DFT results

crystal; space group; case; theory; remark; cell volume per atom [Å³ per atom]; measured
Cd4PbSe3Te2; Cm, No. 8; -; mBEEF; -; 33.5; -
ordered Cd0.25Zn0.75Se0.5Te0.5; R3m, No. 160; -; Stillinger-Weber (force field); -; 26.7; -
ordered Hf0.5Ti0.5Rh3; P4/mmm, No. 123; -; HSE; -; 14.3; -
In4P3As; R-3m; -; MACE-MPA-0 (machine-learned potential); -; 21.7; -
NiCu2In4; R-3m; +1% biaxial strain in the (0001) plane; GGA-PBEsol; -; 19.0; -
CoCrFePb; F-43m, No. 216; -; r²SCAN+rVV10; -; 14.0; -
Ga2SiSe; I-42d; +0.5% biaxial strain in the (100) plane; r²SCAN; -; 23.3; -
Sc4TiVNi6; C2/m; -; PET-OMat-S (machine-learned potential); -; 15.0; -
B2 CuPd; -; P = 4 GPa; MS-B86bl; -; 12.9; CuPd (Pm-3m) at ambient pressure: volume 13.34 Å³/atom (diffraction)
Cu4FeS4; I-42m, No. 121; +1% axial strain in the [001] direction; r²SCAN; -; 16.7; -
Ta2TiB6; P6/mmm; -; WC; -; 8.9; -
ZrWB4; Immm; -; PET-OMat-S (machine-learned potential); -; 9.5; -
Al6AsP5; P-4m2, No. 115; -0.8% axial strain in the [001] direction; GGA-PBEsol; -; 20.8; -
Ni3AgN; Pm-3m; +1.5% biaxial strain in the (001) plane; r²SCAN; -; 11.1; -
AlAu2Zn; P4/mmm, No. 123; -; PET-OMat-S (machine-learned potential); doubtful: it relaxed to a cell whose proportions differ from the given one's by over 8%; 16.3; -
MgHg3Se4; I-42m; -; r²SCAN; -; 28.7; -